Calculated properties

crystal	space group	case	theory	remark	result	expt.
Pb₃Ti₂SnO₉	Cm, No. 8	applied [001]–[010] shear of +1.5%	DFT (PBE)	doubtful	harmonic average of the effective mass of holes over crystal directions 0.600 m0	-
ordered Ge₀.₂₅Si₀.₇₅	Fmm2, No. 42	-	DFT (PBE)	-	longest Ge–neighbour distance in the first coordination sphere 2.456 Å	-
Li₈S₃O	Pm-3m, No. 221	-	r2SCAN meta-GGA	-	mean atomic volume 13.4 Å^3/atom	-
Sr₂MgWO₆	I4/m, No. 87	-	PBE0@PBE	-	calculated direct band gap 5.456 eV	optical gap 3.6 eV (at room temperature, from the onset of optical absorption)
ordered Sc₀.₃₇₅In₀.₂₅Al₀.₃₇₅N	C2/m, No. 12	applied [100]–[010] shear of +2.25%	DFT (PBEsol)	doubtful: the differences between the cells may be largely numerical noise or rounding	electron effective mass m* 0.53 m0	-
Ta₂NbN₃	P-62m, No. 189	applied [1-100]–[11-20] shear of +4.5%	r2SCAN meta-GGA	-	average DOS within approximately ±0.2 eV of the Fermi level 0.111 states/eV per atom	-
Ba₂GaTaO₆	P4/mmm, No. 123	-	PET-OMAD-S (machine-learned potential)	-	mean atomic volume 13.2 Å^3/atom	-
WNbS₂Te₂	P-6m2, No. 187	-	PBE+D3(BJ)	-	density 7.975 g/cm3; average nearest-neighbor distance ⟨dNN⟩ 2.611 Å; a-axis length 3.280 Å; unit-cell parameter c 13.32 Å; mean distance d_avg of the 6 nearest atoms from the Nb site 2.786 Å	-
Nb₃Mo₃Co₇	R3m, No. 160	ε_[0001] = +2%, uniaxial	DFT-LDA	-	average transverse strain -0.496 %	-
ordered Hf₀.₂₅Zr₀.₂₅Ti₀.₅O₂	Pm, No. 6	-	DFT (PBE)	-	a-axis length 5.349 Å; unit-cell parameter b 3.436 Å; unit-cell parameter c 7.434 Å; density 6.167 g/cm3; average nearest-neighbor distance ⟨dNN⟩ 1.983 Å; angle β between the conventional lattice vectors a and c 103.4 °	-
Pb2SnTiS6	Amm2	at 4 GPa	DFT (PBEsol)	-	mean atomic volume 22.0 Å^3/atom	-
Mn₃Cu₃HgAl₅	P4mm, No. 99	-	DFT (PBEsol)	-	calculated electronic band gap 0.00 eV	-
Pb₂SnTiO₆	Pmm2, No. 25	applied [100]–[001] shear of +2.25%	CHGNet 0.3.0 (machine-learned potential)	-	energy relative to the unstrained structure 0.591 meV/atom; shear component of the stress tensor 0.518 GPa	-
ε-TaN	P-62m, No. 189	(0001) in-plane biaxial strain of -2%	DFT (PBEsol)	-	mean atomic volume 10.9 Å^3/atom	unstrained TaN (P-62m): volume 11.34 Å³/atom (diffraction)
ordered Ge₀.₅Si₂.₅N₄	Pm, No. 6	(010) in-plane biaxial strain of +2.4%, no out-of-plane cell relaxation	DFT (PBEsol)	-	average of the two in-plane principal stresses (tension taken as positive) 12.55 GPa	-
Fe₂CoPd₂Ni	Amm2, No. 38	-	EAM (force field)	-	lowest optical phonon frequency at Γ (imaginary shown as negative) 129.8 cm-1	-
WReS2Se2	P-6m2	-1.6% biaxial strain in the (11-20) plane	PBE+D3(BJ)	-	a-axis length 3.116 Å; unit-cell parameter c 12.43 Å; density 9.312 g/cm3; average nearest-neighbor distance ⟨dNN⟩ 2.460 Å; shortest W–X distance (X in the first shell) 2.396 Å; longest W–neighbour distance in the first coordination sphere 2.408 Å	-
YGaAl2N4	P3m1	-2% uniaxial strain along [0001]	DFT (PBE)	-	calculated electronic band gap 2.06 eV	-
NiTi2S2Se2	C2/m	-	DFT (PBEsol)	-	density 5.500 g/cm3; average nearest-neighbor distance ⟨dNN⟩ 2.392 Å; a-axis length 12.60 Å; unit-cell parameter b 3.392 Å; unit-cell parameter c 5.903 Å; angle β between the conventional lattice vectors a and c 115.7 °	-
Ti	Im-3m	-	r2SCAN meta-GGA	-	density 4.446 g/cm3; average nearest-neighbor distance ⟨dNN⟩ 2.853 Å; a-axis length 3.295 Å; mean distance d_avg of the 8 nearest atoms from the Ti site 2.853 Å	density 4.32 g/cm³ (β, high-temperature phase, measurement temperature unclear), a = 3.32 Å (β, bcc, above 880 C)
InGaAlP₃	Cm, No. 8	(100) in-plane biaxial strain of +0.75%	DFT (PBE)	-	mean atomic volume 22.8 Å^3/atom	-
Co₃Fe	C2/m, No. 12	-	DFT (PBE)	-	mean distance d_avg of the 12 nearest atoms from the Co site 2.502 Å	-
ordered Ba₀.₅Ca₀.₅TiO₃	Fm-3m, No. 225	-	HSE06 hybrid DFT	-	calculated electronic band gap 3.34 eV	-
Ta3CB2	Amm2	-	r2SCAN meta-GGA	-	calculated electronic band gap 0.00 eV	-
cubic spinel Ge₃N₄	-	-	DFT (PBEsol)	-	mean atomic volume 10.0 Å^3/atom	-
TaWMoP₃	P3m1, No. 156	-	DFT-LDA	-	mean atomic volume 14.4 Å^3/atom	-
ordered GeS₀.₅Se₀.₅	-	sheet, uniaxial ε = +2% along the shortest lattice translation	DFT (PBEsol)	-	resulting in-plane strain in the transverse direction -1.498 %	-
TiMoS2Se2	P3m1	-0.5% uniaxial strain along [1-100]	PBE+D3(BJ)	-	a-axis length 3.274 Å; unit-cell parameter c 12.19 Å; density 5.349 g/cm3; average nearest-neighbor distance ⟨dNN⟩ 2.448 Å; shortest S–X distance (X in the first shell) 2.391 Å; longest S–neighbour distance in the first coordination sphere 2.417 Å	-
VSiCSn	Pmm2, No. 25	-	rSCAN	not the ground state; doubtful: it includes the strain energy of another functional's geometry	E_form 0.63 eV/atom	-
Fe₃Co₃Si₂	R3m, No. 160	(0001) in-plane biaxial strain of +1%	DFT-LDA	-	a-axis length 3.918 Å; unit-cell parameter c 18.90 Å; density 7.939 g/cm3; average nearest-neighbor distance ⟨dNN⟩ 2.358 Å; shortest Co–X distance (X in the first shell) 2.348 Å; longest Co–neighbour distance in the first coordination sphere 2.407 Å	-
CoPd	P3m1, No. 156	(11-20) in-plane biaxial strain of +2%, no out-of-plane cell relaxation	DFT (PBE)	-	average nearest-neighbor distance ⟨dNN⟩ 2.587 Å; shortest Co–X distance (X in the first shell) 2.456 Å; longest Co–neighbour distance in the first coordination sphere 2.723 Å	-
ordered NaZn₀.₅Hg₀.₅Br₃	P4/mmm, No. 123	at a pressure of 4.5 GPa	DFT (PBEsol)	-	mean atomic volume 27.2 Å^3/atom	-